Ga1 Ru1 (#123), 3 GPa | r2SCAN+rVV10 | mean density of states in a window of roughly ±0.2 eV centred on EF: 0.867 states/eV per atom | average Fermi velocity: 4.900 10⁵ m/s
C1 S1 W1 (#12), 2.5 GPa | DFT-r2SCAN | mean density of states in a window of roughly ±0.2 eV centred on EF: 0.372 states/eV per atom
Mo7 Ru1 (#229) | DFT (LDA) | mean density of states in a window of roughly ±0.2 eV centred on EF: 0.986 states/eV per atom
O3 Ti1 Y1 (#194) | DFT-PBE | mean density of states in a window of roughly ±0.2 eV centred on EF: 0.518 states/eV per atom | degree of spin polarisation around EF: 48.91 % | maximum atom-resolved spin moment: 0.192 μB [measured: O3 Ti1 Y1 (Pnma): ordered moment = 0.753 μB (for Ti, 2 K, neutron powder diffraction)]